First-principles data

When a neutral tin-site vacancy (V_Sn) (site 3 of 3) in Sn3GeSi6 (space group Cm) (supercell of 30 atoms) is calculated with PBEsol, the density of states within about 0.4 eV of the Fermi level is 0.197 states/eV per atom.

When Cu3AgN4C4O4 (space group P-1) is calculated with TM (remark: doubtful: it includes the strain energy of another functional's geometry), the energy of mixing from AgNCO and CuNCO in the Cmcm structure is -2.187 meV/atom.

Measurements on DyH2 (Fm-3m) find a volume of 11.72 Å³/atom (diffraction). When cubic dysprosium dihydride is calculated with r2SCAN, the volume is 12.4 Å³/atom.

We ran rev-vdW-DF2 on a (10-11) slab of Ir-Pt-Sn compound IrPt2Sn4 (space group R-3m) (d_slab = 10.9 Å) and found that its calculated band gap is 0.00 eV.